Calculations on Cd2SSe (space group #156) with GLLB-SC yield a hole eff. mass (directional harmonic avg.) of 0.360 m₀.
With r2SCAN+SOC, we obtain for Ni2AsSb (space group #187) (at 6 GPa) a DOS near EF (about ±0.2 eV) of 0.405 states/eV per atom and a mean Fermi speed of 6.538 10⁵ m/s.
With DFT (PBEsol), we obtain for Ba2MnVO6 (space group #123) (remark: without LO-TO splitting) a highest-frequency Γ mode without LO–TO splitting of 513 cm-1.
Calculations on LiVO3 (space group #148) with vdW-DF-cx yield a cell volume per atom of 9.8 A^3/atom.
Calculations on Pt2IrNiGe4 (space group Pm) (at 1.5 GPa) with RPBE yield a DOS near EF (about ±0.2 eV) of 0.314 states/eV per atom.
With r2SCAN meta-GGA, we obtain for Ba2BiTaO6 (space group #25) (in the unit cell of Pb2BiTaO6) an electron band mass of 1.00 m₀.
With DFT (PBEsol), we obtain for NiPt6Si (space group P4/mmm) a net magnetic moment μ of 0.00 μB per atom.
Calculations on AuScSTe (space group R3m) with optB86b-vdW yield a computed band-gap energy of 0.00 eV.
Calculations on Zr2TiSiO8 (space group Cmm2) with PBE0 yield a computed lowest direct bandgap of 4.494 eV.
With vdW-DF2, we obtain for Fe5Pt2Ni4Ag (space group #25) (shear strain of +2.25% between the [010] and [001] directions) a net magnetic moment μ of 1.39 μB per atom.
Calculations on SrNb2O6 (space group #123) (under biaxial strain of +2.25% in the (001) plane, other dimensions fixed) with PET-OMat-S (machine-learned potential) yield an energy difference ΔE with respect to the unstrained lattice of 18.27 meV per atom and a mean biaxial stress (tension positive) of 8.578 GPa.
Calculations on Pt3NiSi4 (space group #6) (ε_biax = +2% in the (010) plane) with DFT (PBE) yield a DOS near EF (about ±0.2 eV) of 0.302 states/eV per atom, an energy difference ΔE with respect to the unstrained lattice of 7.639 meV per atom and a mean biaxial stress (tension positive) of 4.017 GPa.
Calculations on Na3Cl2Br (space group #187) (ε_biax = -1.5% in the (0001) plane) with DFT (PBEsol) yield a computed lowest direct bandgap of 3.817 eV.
Calculations on Mn2ZnTe3 (space group #164) with DFT (PBEsol) yield a ΔEf of -0.01 eV/atom.
Calculations on NaNbO3 (space group Pm-3m) with DFT (PBE) yield a cell volume per atom of 12.6 A^3/atom. As measured, it has a volume of 12.24 Å³/atom (diffraction).
Calculations on SnGe2C (space group #156) with PET-OMAD-S (machine-learned potential) (remark: doubtful: it includes the strain energy of another functional's geometry) yield a ΔEf of 0.48 eV/atom.
With DFT (PBE), we obtain for Y2Co12Ge7 (space group #174) a unit-cell edge length a of 9.338 Å and a c-axis length of 3.761 Å.
Calculations on MnP-type WP (-1% [100] uniaxial strain) with DFT (PBE) yield a cell volume per atom of 14.6 A^3/atom. Measurements on unstrained WP (Pnma) find a volume of 14.39 Å³/atom (diffraction).
With SevenNet-0 (machine-learned potential), we obtain for MgZrO3 (space group #161) a ΔEf of -3.08 eV/atom.
Calculations on SnSiGe2O8 (space group P-1) (+0.5% biaxial strain in the (001) plane) with SevenNet-0 (machine-learned potential) yield a cell volume per atom of 10.0 A^3/atom.
With DFT (PBE), we obtain for Ca3Hg2 (space group #127) (under biaxial strain of +1.5% in the (110) plane, other dimensions fixed) an average distance from each atom to its closest neighbor of 3.280 Å, a minimum first-shell coordination distance d_min of Hg of 3.256 Å and a longest Hg–neighbour distance in the first coordination sphere of 3.444 Å.
With GLLB-SC, we obtain for bulk Janus 3R-MoSSe (ε_biax = +2% in the (0001) plane) an electron band mass of 0.66 m₀.
Calculations on CaIn2P2 (space group #194) with DFT (PBEsol) yield a minimum optical phonon frequency ω_min at the Γ point (imaginary modes negative) of 35.23 cm-1.
Calculations on Al2AsSb (space group #160) with GW (G0W0@PBE) yield a computed lowest direct bandgap of 1.283 eV.
Calculations on TiZrTaNbS8 (space group #10) (in the unit cell of HfZrTaNbS8) with DFT (PBEsol) (remark: doubtful) yield a DOS near EF (about ±0.4 eV) of 0.424 states/eV per atom.
Calculations on Sc2InGaO6 (space group R3) with DFT (PBEsol) yield a static dielectric constant κ of 17.6.
Calculations on L10 CoPt with DFT (PBEsol) yield a longitudinal sound speed in the polycrystalline material of 5.081 km/s, an aggregate shear-wave velocity VS of 2.784 km/s and a Debye temperature from elastic wave velocities of 393.6 K.
With DFT (PBEsol), we obtain for TiSiO4 (space group #216) (initial space group I-4) a static dielectric constant κ of 4.9. Experimentally, Ti0.5Si0.5O2 (alloy) has a static permittivity of 23 (sol-gel film calcined at 600 C, 0.5 kHz to 13 MHz, approximate).
With DFT-LDA, we obtain for TiSnO4 (space group P63mc) a computed band-gap energy of 3.75 eV.
With PET-OMat-S (machine-learned potential), we obtain for Hf4ZrNbN6 (space group #156) a ΔEf of -1.68 eV/atom.
Calculations on an ultrathin sheet of WMoTe4 (uniaxial strain εxx = +6%, x ∥ shortest lattice vector) with GLLB-SC yield a computed lowest direct bandgap of 1.181 eV.
With PET-OMat-S (machine-learned potential), we obtain for BaSrSbCl (space group #123) a minimum optical phonon frequency ω_min at the Γ point (imaginary modes negative) of 22.18 cm-1.